DFT results

SevenNet-0 (machine-learned potential) run on LiMnO2 (Fddd), -0.75% biaxial strain in the (001) plane finished: average volume per atom = 10 Å3/atom [experimental value: unstrained LiMnO2 (Pmmn): volume 9.23 Å³/atom (diffraction)]
PBE run on Zr4AlCd (P-6m2) finished: average volume per atom = 22 Å3/atom
r2SCAN run on tetragonal ZrTiSe4 (P-4m2, tetragonal) finished: average volume per atom = 23 Å3/atom [experimental value: ZrTiSe4 (P2/m): volume 23.13 Å³/atom (diffraction)]
PET-OMAD-S (machine-learned potential) run on In4P3As (Cm) finished: average volume per atom = 26 Å3/atom